Simulation summary

- orthorhombic lead iron tantalate (Pmm2), -1% biaxial strain parallel to (010): PBEsol (remark: not the ground state) calculated band gap 0.0 eV
- SnCdSe2, sheet: PBEsol calculated band gap 1.4 eV
- W3MoO12 (I4mm), at 2 GPa: WC calculated band gap 0.3 eV
- rhombohedral Al4C3 (R-3m), +2% uniaxial strain along [0001]: optB88-vdW calculated band gap 1.4 eV [lab value: unstrained Al4C3 (R-3m): band gap 2.3 eV (single crystal, optical absorption)]
- Ta2CN (P4/nmm): SCAN calculated band gap 0.0 eV
- trigonal C8Ge7Si (P3m1), -0.8% biaxial strain parallel to (0001): rev-vdW-DF2 calculated band gap 0.0 eV
- wurtzite beryllium oxide (P63mc), +2.4% biaxial strain parallel to (0001): HSE06 calculated band gap 8.8 eV [lab value: unstrained BeO (P63mc): band gap 10.4 eV]
- Cu2In3 (C2/m), at 5 GPa: LDA calculated band gap 0.0 eV
- cubic perovskite calcium stannate (Pm-3m), at a pressure of 1.5 GPa: GW (G0W0 from PBE) calculated band gap 3.6 eV [lab value: CaSnO3 (orthorhombic perovskite) at ambient pressure: band gap 4.4 eV]
- MgPb2S2Se (Immm), -1.2% biaxial strain in the (001) plane: SCAN calculated band gap 0.6 eV
- trigonal Ga6In2S3Se5 (P3m1), uniaxial ε_[11-20] = +1.6%, ε⊥ = 0: HSE06@PBE calculated band gap 1.3 eV
- monoclinic triiron tetraselenide, FM: PBE calculated band gap 0.0 eV [lab value: Fe3Se4 (C2/m): band gap 0 eV (metallic, no gap)]
- merenskyite (palladium ditelluride), +2% uniaxial strain parallel to [1-100]: r2SCAN calculated band gap 0.0 eV [lab value: unstrained PdTe2 (P-3m1): band gap 0 eV (a metal, no gap)]
- LaYAl2O6 (R32), +0.75% biaxial strain in the (10-10) plane: PBE0@PBE (remark: doubtful: the cells may differ in a second way, such as a distortion that only some of them made, so their differences needn't come from the stated change) calculated band gap 6.9 eV
- GaInSe2, two-dimensional crystal, +4.8% in-plane biaxial strain: HSE06@PBE calculated band gap 1.5 eV
- Ga2AlAs3 (P63mc): HSE06@PBE calculated band gap 1.5 eV
- monoclinic GaInSTe (Pm), +0.8% biaxial strain parallel to (001): HSE06@PBE calculated band gap 1.5 eV
- rhombohedral Li2MoO6Re (R-3): PBE calculated band gap 0.0 eV
- monoclinic O6SnSr2Zr (C2/m), +1.5% biaxial strain parallel to (001): PBE calculated band gap 3.5 eV
- tetragonal CdTe2Zn (P-4m2), -3% biaxial strain parallel to (001): LDA calculated band gap 0.5 eV
- Ga3H2P3, two-dimensional crystal: PBE calculated band gap 1.4 eV
- tetragonal MnO6Sr2Ti (P4/mmm), at a pressure of 8 GPa: PBEsol (remark: not the ground state) calculated band gap 0.0 eV
- rhombohedral As4GaSb3 (R3m): SCAN calculated band gap 0.2 eV
- rhombohedral Al2HfO6Sr (R32), at the lattice parameters of BaAl2HfO6: HSE06 calculated band gap 5.0 eV